{"compound": "Ba2BiNbO6", "space_group": "C2/m", "system": "-0.8% uniaxial strain along [001]", "lab value": "Ba2BiNbO6 (double perovskite, R-3): band gap 2.8 eV (film, 300 K, UV-vis-NIR absorption)", "method": "TASK", "calculated band gap [eV]": 2.78}